cubic GaCoRuZr in No. 216; WC; average volume per atom: 14.3 Å3/atom
rhombohedral GaCoLa$_{2}$ in No. 160; PBEsol+DMFT; maximum PM-phase persistent d-shell moment: 0.262 μB; largest equal-time local magnetic moment of any d shell: 1.507 μB; quasiparticle mass enhancement factor m*/m$_{b}$: 1.196
LiVTe2 in P63/mmc; PET-OMat-S (machine-learned potential); bulk modulus B: 41 GPa
In4Ga3N7 in R3m; PET-OMAD-S (machine-learned potential); bulk modulus B: 146 GPa
AuAg2In in I4/mmm; PET-OMAD-S (machine-learned potential); single-crystal elastic constant C44: 28.47 GPa; Poisson's ratio from the Hill-averaged bulk and shear moduli: 0.381
orthorhombic CaHOF in No. 31; r²SCAN+D3(BJ); average volume per atom: 12.0 Å3/atom
tetragonal RuAlAs in No. 129; HSEsol; single-crystal elastic constant C33: 352.4 GPa; single-crystal elastic constant C44: 59.84 GPa; Poisson's ratio from the Hill-averaged bulk and shear moduli: 0.279; longitudinal acoustic velocity (polycrystalline average): 6.141 km s⁻¹; polycrystalline transverse sound velocity: 3.400 km s⁻¹; Debye characteristic temperature from elastic data: 453.6 K
orthorhombic CuWNbTi in No. 47; DFT-PBEsol; bulk modulus B: 194 GPa
Hf2MnN in Cmcm; DFT-PBEsol; longitudinal acoustic velocity (polycrystalline average): 4.578 km s⁻¹; polycrystalline transverse sound velocity: 2.698 km s⁻¹; Debye characteristic temperature from elastic data: 364.4 K
trigonal Al$_{2}$SrC$_{2}$ in No. 164; DFT-PBEsol; minimum optical phonon frequency ω$_{min}$ at the Γ point (imaginary modes negative): 143.5 cm^-1; Tr(κ$_{L}$)/3 at 300 K: 19.84 W m⁻¹ K⁻¹; κ$_{L}$ (⊥ c, 300 K): 23.00 W m⁻¹ K⁻¹; isotropic average of the lattice thermal conductivity tensor at 300 K in the absence of isotopic disorder: 20.00 W m⁻¹ K⁻¹
2H-TaS2 in P63/mmc, +3% uniaxial strain along [11-20]; DFT (LDA); average volume per atom: 18.2 Å3/atom; vs measured: unstrained TaS2 (P63/mmc): volume = 19.18 Å³/atom (diffraction)
Mg4BiAsN6 in Cm; DFT-PBEsol; bulk modulus B: 120 GPa
Sr3P2 in P-3m1; DFT-PBEsol (remark: without LO-TO splitting); highest-frequency Γ mode without LO–TO splitting: 226 cm^-1
tetragonal PrSeF in No. 129; hybrid DFT (HSE06); average volume per atom: 19.6 Å3/atom
Y2Ni2Ga in Immm; OFR2; DOS within ~0.2 eV of E$_{F}$: 0.692 states/eV per atom
tetragonal ZnRh$_{2}$Ge in No. 123; MACE-MPA-0 (machine-learned potential); bulk modulus B: 176 GPa
zinc-blende ZnTe, shear strain of +4.5% between the [001] and [110] directions; MACE-MPA-0 (machine-learned potential); E(ε) − E(0): 5.408 meV/atom; shear stress τ: 1.284 GPa
orthorhombic GaPdNb in No. 42; HISS; DOS within ~0.4 eV of E$_{F}$: 0.304 states/eV per atom
tetragonal ZnCu$_{2}$GeTe$_{4}$ in No. 82; SevenNet-l3i5 (machine-learned potential); ΔH$_{f}$: -0.20 eV per atom
hexagonal Ga$_{2}$Ru$_{3}$Sr in No. 191; DFT (LDA); magnetic moment: 0.00 μB per atom
monoclinic AlPt$_{2}$Fe$_{2}$ in No. 12; vdW-DF-C09; magnetic moment: 1.10 μB per atom
BiTeF in P63mc; DFT (LDA); computed band gap E$_{g}$: 0.73 eV
monoclinic Cd$_{3}$N$_{2}$ in No. 12, keeping the Ca$_{3}$N$_{2}$ lattice; hybrid DFT (HSE06); computed band gap E$_{g}$: 0.00 eV
orthorhombic Ca$_{5}$TeSe$_{4}$ in No. 71, at 1.5 GPa; TPSSh; computed band gap E$_{g}$: 2.34 eV
rhombohedral LuKS$_{2}$ in No. 166; PET-OMAD-S (machine-learned potential); ΔH$_{f}$: -1.75 eV per atom
cubic GeC$_{2}$N$_{4}$ in No. 224; DD-r²SCANH; computed band gap E$_{g}$: 7.92 eV
monoclinic Ir$_{2}$SiGe$_{3}$ in No. 6; DFT (r2SCAN); density ρ: 10.42 g/cm3; mean nearest-neighbor separation: 2.443 Å; lattice parameter a: 5.825 Å; lattice parameter b: 2.882 Å; c-axis lattice parameter: 5.985 Å; angle β between the conventional lattice vectors a and c: 90.82 °
MgY3N in Pm-3m, -3% biaxial strain in the (001) plane; DFT (r2SCAN); average volume per atom: 22.3 Å3/atom
cubic SnNbBa$_{2}$O$_{6}$ in No. 225; DFT-PBEsol; DOS within ~0.4 eV of E$_{F}$: 0.214 states/eV per atom; polycrystalline shear modulus in the Voigt-Reuss-Hill approximation: 64.42 GPa; Young's modulus E in the Hill approximation: 167.2 GPa; highest Gamma-point phonon wavenumber of the calculated cell: 721.5 cm^-1; Poisson's ratio from the Hill-averaged bulk and shear moduli: 0.298; longitudinal acoustic velocity (polycrystalline average): 5.844 km s⁻¹
trigonal Al$_{2}$Ga$_{4}$P$_{5}$Sb in No. 156; HLE17 (remark: doubtful: the gap is so narrow that the bands may be inverted); hole conductivity effective mass (directional harmonic mean): 0.333 m₀
rhombohedral Sn$_{2}$Ge$_{2}$SSe$_{3}$ in No. 160, under uniaxial strain of -1.5% in the [11$\bar{2}$0] direction; DFT (r2SCAN); lattice parameter a: 4.015 Å; c-axis lattice parameter: 44.03 Å; density ρ: 5.333 g/cm3; mean nearest-neighbor separation: 2.685 Å; shortest bond length from Sn to its first coordination sphere: 2.683 Å; first-shell Sn bond distance (max.): 3.370 Å
orthorhombic AuMgRbS$_{2}$ in No. 67; rSCAN (remark: doubtful: it includes the strain energy of another functional's geometry); ΔH$_{f}$: -1.18 eV per atom